Simulation summary

Crystal & Symmetry & Case & experimental value & Functional & Remark & Result \\
\hline
CsAlCl4 & Pnma & - & - & HISS & - & calculated width of the largest electronic gap close to EF 7.636 eV; calculated energy gap between occupied and unoccupied states 7.636 eV \\
SrBi2TiO6 & R3 & Ge incorporated on the Bi sublattice (6-fold site), 1 of 6 replaced & - & r2SCAN & doubtful & calculated width of the largest electronic gap close to EF 0.844 eV \\
In2MnZnF6 & Fm-3m & Al incorporated on the Zn sublattice, 1 of 4 replaced & - & HISS & doubtful: the moment doesn't fit the electron count, so bands are partly filled on this k-mesh & calculated width of the largest electronic gap close to EF 3.901 eV; calculated energy gap between occupied and unoccupied states 0.000 eV; total spin moment ms of the cell 19.75 Bohr magnetons; maximum atom-resolved spin moment 4.492 Bohr magnetons \\
ScAlO3 perovskite & Pnma & Sn substituting for Sc, 1 in 8 & - & HSE06 & - & calculated width of the largest electronic gap close to EF 3.274 eV; calculated energy gap between occupied and unoccupied states 1.180 eV; total spin moment ms of the cell 1 Bohr magnetons; maximum atom-resolved spin moment 0.233 Bohr magnetons \\
HfSiC2 & Pmc21 & neutral Si-on-Hf antisite defect, supercell size: 32 atoms & - & HSE06 & - & calculated width of the largest electronic gap close to EF 1.105 eV; calculated energy gap between occupied and unoccupied states 1.105 eV \\
CuMoO4-III & P-1 & Cl incorporated on the O sublattice (next to 1 Cu and 2 Mo), with 12.5% chlorine & - & HISS & not the ground state; doubtful & calculated width of the largest electronic gap close to EF 1.594 eV \\
MgTiF6 & Fm-3m & - & - & HSE06 & - & calculated width of the largest electronic gap close to EF 6.862 eV; calculated energy gap between occupied and unoccupied states 6.862 eV \\
scheelite-type LuVO4 & I41/a & - & LuVO4 (I41/amd): band gap 3.76 eV (optical absorption) & B1WC & - & calculated width of the largest electronic gap close to EF 4.016 eV; calculated energy gap between occupied and unoccupied states 4.016 eV \\
Bi5SbSe2Te7 & P1 & P incorporated on the Se sublattice (next to 6 Bi), 1 of 4 replaced & - & LDA & - & calculated width of the largest electronic gap close to EF 0.208 eV; calculated energy gap between occupied and unoccupied states 0.000 eV \\
Ga6PAs5 & P-4m2 & - & - & HSE06 & - & calculated width of the largest electronic gap close to EF 1.611 eV; calculated energy gap between occupied and unoccupied states 1.611 eV \\
Ga8P7As & Fmm2 & In incorporated on the Ga sublattice (site 4 of 4), 1 of 24 replaced & - & revPBE0 & - & calculated width of the largest electronic gap close to EF 2.989 eV; calculated energy gap between occupied and unoccupied states 2.989 eV \\
CaV2O6 & C2/m & - & - & rVV10 & - & calculated width of the largest electronic gap close to EF 2.826 eV; calculated energy gap between occupied and unoccupied states 2.826 eV \\
LiNb3O8 & P1 & - & LiNb3O8 (P21/c): band gap 3.71 eV (powder, diffuse reflectance) & RS-DDH & - & calculated width of the largest electronic gap close to EF 4.370 eV; calculated energy gap between occupied and unoccupied states 4.370 eV \\
Al6Ge5 & R-3c & - & - & TASK & - & calculated width of the largest electronic gap close to EF 1.055 eV; calculated energy gap between occupied and unoccupied states 1.055 eV \\
CoBiAsO5 & P-1 & Sb incorporated on the Bi sublattice, 1 of 4 replaced & - & SCAN+rVV10 & - & calculated width of the largest electronic gap close to EF 1.853 eV; calculated energy gap between occupied and unoccupied states 1.853 eV \\
SrCa2TeO6 & R-3 & neutral Sr-on-Ca antisite defect, supercell size: 40 atoms & - & DD-RSH-CAM & - & calculated width of the largest electronic gap close to EF 7.219 eV; calculated energy gap between occupied and unoccupied states 7.219 eV \\
Mg4Sn3Ge3O16 & P3m1 & neutral vacant Mg site (site 2 of 4), supercell size: 26 atoms & - & DD-r²SCANH & - & calculated width of the largest electronic gap close to EF 2.825 eV; total spin moment ms of the cell 2 Bohr magnetons; maximum atom-resolved spin moment 0.457 Bohr magnetons \\
CoSb2O3Br2 & - & Cl incorporated on the O sublattice (site 2 of 2) in a sheet, 1 of 12 replaced & - & HSE06 & not the ground state & calculated width of the largest electronic gap close to EF 2.862 eV; calculated energy gap between occupied and unoccupied states 0.142 eV; total spin moment ms of the cell 11 Bohr magnetons; maximum atom-resolved spin moment 2.634 Bohr magnetons \\
GeO2 & Ima2 & neutral vacant O site (site 2 of 3), supercell size: 36 atoms & undoped GeO2 (rutile, P42/mnm): band gap 4.68 eV (10 K, optical absorption) & LDA & - & calculated width of the largest electronic gap close to EF 3.148 eV; calculated energy gap between occupied and unoccupied states 3.148 eV \\
Zn3GeTe2F6 & C2 & - & - & HSE06 & - & calculated width of the largest electronic gap close to EF 2.893 eV; calculated energy gap between occupied and unoccupied states 2.893 eV \\
KB3H8 & P21/m & Al substituting for B (4-fold site), 1 in 12 & - & HSE06 & - & calculated width of the largest electronic gap close to EF 7.034 eV; calculated energy gap between occupied and unoccupied states 7.034 eV \\
BaMoO4 & I41/amd & - & BaMoO4 (scheelite, I41/a): optical gap 4.5 eV (powder, ball-milled 5 h at 500 rpm, crystallite size 24 nm, UV-Vis absorption) & HSE06 & - & calculated width of the largest electronic gap close to EF 5.545 eV; calculated energy gap between occupied and unoccupied states 5.545 eV \\
TiO2 & I4/m & - & TiO2 (phase not stated): band gap 3.0 eV (bulk) & r2SCAN & - & calculated width of the largest electronic gap close to EF 2.095 eV; calculated energy gap between occupied and unoccupied states 2.095 eV \\
K4RuN6O12 & R-3 & neutral Ru interstitial, 46-atom cell & - & AM05 & - & calculated width of the largest electronic gap close to EF 1.123 eV; calculated energy gap between occupied and unoccupied states 1.123 eV \\
Cs2PbF6 & P-3m1 & neutral vacant Cs site, supercell size: 27 atoms & - & HSE06 & - & calculated width of the largest electronic gap close to EF 5.332 eV; calculated energy gap between occupied and unoccupied states 0.000 eV; total spin moment ms of the cell 1 Bohr magnetons; maximum atom-resolved spin moment 0.166 Bohr magnetons \\
Ga3AlP4 & I212121 & In incorporated on the Al sublattice, 1 of 4 replaced & - & HSEsol+SOC & - & calculated width of the largest electronic gap close to EF 2.123 eV; calculated energy gap between occupied and unoccupied states 2.123 eV \\
Sr6S5Se & C2/m & Lu incorporated on the Sr sublattice (site 1 of 2), 1 of 24 replaced & - & HSE06 & doubtful: the step to a band edge, which was taken from another method's bands, may not hold here & calculated width of the largest electronic gap close to EF 3.283 eV \\
Hf2TiZrO8 & I-4 & neutral vacant Ti site, supercell size: 48 atoms & - & r²SCAN+D3(BJ)-ATM & - & calculated width of the largest electronic gap close to EF 2.198 eV; calculated energy gap between occupied and unoccupied states 0.844 eV \\
Ag2HgSiS3Se & Cm & In incorporated on the Si sublattice, 1 of 4 replaced & - & HLE16 & - & calculated width of the largest electronic gap close to EF 1.380 eV; calculated energy gap between occupied and unoccupied states 0.000 eV \\
Mo5S7SeTe2 & - & two-dimensional (2D) nanosheet & - & HISS & - & calculated width of the largest electronic gap close to EF 2.071 eV; calculated energy gap between occupied and unoccupied states 2.071 eV \\
Y2C3N6 & C2/m & - & - & mBJ & - & calculated width of the largest electronic gap close to EF 3.714 eV; calculated energy gap between occupied and unoccupied states 3.714 eV \\
W2Mo2Se5Te3 & Pm & neutral Se-on-Te antisite defect (site 1 of 3), supercell size: 24 atoms & - & r²SCAN+rVV10 & - & calculated width of the largest electronic gap close to EF 0.927 eV; calculated energy gap between occupied and unoccupied states 0.927 eV \\